First-principles data

delta-WN by PET-OMAD-S (machine-learned potential) => atomic volume 10 Å³ per atom; vs experiment: volume = 10.23 Å³/atom (diffraction)